Task: estimate the MACE-MPA-0 (machine-learned potential) result for TaPbSe₂ (space group Cmcm).
Answer: atomic volume 25.0 A^3/atom
As measured, TaPbSe2 (P-6m2) has a volume of 23.96 Å³/atom (diffraction).

Task: estimate the hybrid DFT (HSE06) result for the (010) surface of In2GaAl2As5 (space group Imm2) (4.1 Å film).
Answer: theoretical lowest direct band-gap energy E_dir 2.155 eV